DFT results

## CuAsTe$_{3}$(010) in Cmc2$_{1}$, 9.3 Å thin film
LDA results
calculated energy gap: 0.00 eV

## Cu2CdSiS4 in I-42m, (100) surface, 10.8 Å film
HSE results
calculated energy gap: 2.00 eV
experiment: bulk Cu2CdSiS4 (Pmn21): band gap = 2.52 eV (powder, UV/Vis/NIR diffuse reflectance)

## AgPtCu$_{10}$ in I4/mmm
r²SCAN+SOC results
calculated energy gap: 0.00 eV

## Cr2Ga2Se3S3 in Cm
PBE0-1/3 results
calculated energy gap: 2.66 eV

## YVGe(100) in P4/nmm, 7.7 Å thin film
GGA-PBEsol results
calculated energy gap: 0.00 eV

## Cs$_{4}$RuO$_{4}$(100) in I4/m, 8.5 Å thin film
HISS results
remark: not the ground state
calculated energy gap: 2.23 eV

## ThN, (001)-oriented film, ca. 13 Å thick
HSE results
calculated energy gap: 0.00 eV

## Ir$_{2}$Te$_{3}$ in Pbcn
GGA-PBEsol results
calculated energy gap: 0.00 eV

## Zr3TaN2 in Cmcm, (100) surface, 11.4 Å film
HSE results
calculated energy gap: 0.00 eV

## Ba$_{2}$NiP(11$\bar{2}$0) in R3m, 6.1 Å thin film
PBEsol+DMFT results
calculated energy gap: 0.00 eV

## ordered HfPtZn$_{0.75}$Cd$_{0.25}$ in P$\bar{1}$
GGA-PBEsol results
calculated energy gap: 0.00 eV

## gamma-Si$_{3}$N$_{4}$
DD-RSH-CAM results
calculated energy gap: 5.60 eV
experiment: band gap = 5.05 eV (γ, spinel)

## V in Im-3m, (11-20) surface, 10.7 Å film
HISS results
calculated energy gap: 0.00 eV
experiment: bulk V (Im-3m): band gap = 0 eV (a metal, no gap)

## Mg4Ag5Sn in P4/mmm, (110) surface, 9.6 Å film
r²SCAN+D3(BJ)-ATM results
calculated energy gap: 0.00 eV

## BaCu$_{2}$P$_{4}$(010) in Fddd, 12.6 Å thin film
HSE results
calculated energy gap: 0.00 eV

## ordered Sn$_{0.5}$Si$_{0.5}$AsS in P1
rev-vdW-DF2 results
calculated energy gap: 0.69 eV